Computed values

1. perovskite MnNdO$_3$: r2SCAN+U (remark: 4f moments left out) largest atomic magnetic moment 3.36 μB, magnetic polarization J 0.77 T, min(E$_{non}$-FM) − E$_{FM}$ 6 meV per magnetic atom [measured: ordered moment = 3.22 μB (for Mn, 1.5 K, neutron powder diffraction)]
2. O$_{15}$Sr$_5$Ta$_4$ (space group No. 165): HSE computed direct band gap 4.96 eV [measured: O15Sr5Ta4 (P-3m1): band gap = 4.75 eV (powder)]
3. Cs$_4$Se$_9$Sn$_3$Sr (space group No. 146), neutral Se vacancy (VSe): r²SCAN total magnetic moment difference (cell with one vacancy minus perfect cell) 0.00 μB
4. scheelite-type NaO$_4$Tc (space group No. 88): r²SCAN mass per unit volume 3.76 g/cc, formation energy with respect to competing phases -142 meV/atom, cohesive energy per atom 4.88 eV per atom
5. Ca2Mn3O8 (space group C2/m), (100) surface: r2SCAN+U surface energy 1.1 J/m^2
6. SiTe$_4$Zn$_2$ (space group No. 121): HSE computed direct band gap 2.45 eV, computed fundamental gap including spin–orbit effects 1.89 eV, mass per unit volume 5.14 g/cc, formation energy with respect to competing phases 21 meV/atom
7. CaO$_6$V$_2$ (space group No. 12): the study of doping limits (r2SCAN, against HSE06's band edges) Fermi-level limit for hole doping, measured upward from the top of the valence band 1.95 eV, n-type doping limit below the conduction band minimum 0.71 eV, min(n-type doping limit below CBM, p-type doping limit above VBM) 0.71 eV
8. YMnSi (space group Pnma): r²SCAN lowest energy change on exchanging the positions of two dissimilar atoms 2.17 eV
9. GeO$_3$Sn (space group No. 148): HSE computed bandgap energy 2.8 eV
10. Co$_2$PdPt$_3$ (space group No. 123): r²SCAN modulus of elasticity in shear 93 GPa, tensile modulus 246 GPa
11. La$_2$O$_7$Pd$_2$ (space group No. 227), ion: Cu, by: interstitial, directions: 1: a search for hops corrected in HSE06 (with a learned potential, which alone relaxed some or all structures) (remark: here with no correction for the supercell's size) HSE06 migration barrier of interstitial Cu along the lowest-energy path 1.615 eV
12. LuO$_3$Y (space group No. 185): r²SCAN mass per unit volume 7.18 g/cc, formation energy with respect to competing phases 64 meV/atom, cohesive energy per atom 7.20 eV per atom
13. BeCd$_3$Se$_4$ (space group No. 121): HSE06+D3 atomic volume 24 Å^3/atom
14. Mg$_3$Sc$_2$Tl$_3$ (space group No. 123): r²SCAN average surface energy γ$_{avg}$ of the Wulff particle 0.65 J/m^2, equilibrium crystal shape (ECS) flatness 1.016, elongation of the equilibrium crystal habit 1, degree of sphericity of the equilibrium crystal habit 0.92, ΔE$_f$ (5 nm particle) -0.036 eV per atom
15. Al$_3$Fe$_4$Ge (110) surface (space group No. 123): r²SCAN COOH adsorption energy (r2SCAN) -1.68 eV, HCOO adsorption energy (r2SCAN) -2.07 eV, ΔE$_{ad}$(COOH) − ΔE$_{ad}$(HCOO) from DFT with r²SCAN 0.394 eV
16. InO$_3$Rh perovskite: r²SCAN atomic volume 11 Å^3/atom
17. Bi$_{12}$Ni$_4$Sr (space group No. 204): OFR2 mass per unit volume 10.60 g/cc, density of states at the Fermi level 0.53 per eV per atom
18. zircon-type ScVO4 (space group I41/amd), (310) surface: r²SCAN surface energy 0.8 J/m^2
19. LiNbO$_6$W (space group No. 146): r²SCAN mass per unit volume 5.98 g/cc, cohesive energy per atom 6.24 eV per atom
20. Bi$_8$In$_3$Nb$_4$O$_{28}$Sb (space group No. 10), no spin: HSE mass per unit volume 7.91 g/cc
21. ordered CaSiAs$_{0.5}$P$_{1.5}$ (space group No. 5): HSE computed bandgap energy 1.9 eV
22. fcc Ir (space group No. 225): r2SCAN+rVV10 mass per unit volume 22.67 g/cc, cohesive energy per atom 7.60 eV per atom, density of states at the Fermi level 0.859 per eV per atom [measured: density = 22.5 g/cm³ (cubic), cohesive energy = 165 kcal/mol (298 K)]
23. ordered Mg$_{0.5}$Hg$_{0.5}$Te (space group No. 160), Cd at an interstitial site ($\mathrm{Cd_{i}}$): a hydrogen-like model (on r2SCAN+rVV10's band mass) (remark: a hydrogen-like estimate) depth of the donor charge transition level from the CBM 0.01 eV, deepest defect level measured from the nearest band edge 0.03 eV
24. NbO$_8$Rb$_3$ (space group No. 121): HSEsol atomic volume 16 Å^3/atom
25. MgTa2N4 (space group Cmcm): r²SCAN mass per unit volume 9.45 g/cc, formation energy with respect to competing phases 89 meV/atom, cohesive energy per atom 6.46 eV per atom
26. PbSnTe$_2$ (space group No. 166), Fe at an interstitial site ($\mathrm{Fe_{i}}$): r2SCAN+rVV10, against HSE06's band edges depth of the donor charge transition level from the CBM 0.05 eV, deepest defect level measured from the nearest band edge 0.21 eV
27. Ag$_3$Ca$_3$F$_{18}$La$_2$Ti (space group No. 1): r²SCAN atomic volume 13 Å^3/atom
28. Ru$_3$Si$_2$Y (space group No. 191): r²SCAN (remark: the magnetic order is undecided) largest atomic magnetic moment 0.34 μB, magnetic polarization J 0.12 T, magnitude of the spin polarization at the Fermi level 22 %, min(E$_{non}$-FM) − E$_{FM}$ 3 meV per magnetic atom
29. PdPt$_2$Si (110) surface (space group No. 62): r²SCAN surface energy 1.6 J/m^2
30. Te$_2$Y$_3$ (space group No. 62): r²SCAN formation enthalpy -1.3 eV per atom
31. YZn$_{17}$Zr (space group No. 160): r²SCAN net magnetization 0.0 Bohr magnetons per atom
32. Br$_2$ORb$_4$ (space group No. 189): HSE computed bandgap energy 2.5 eV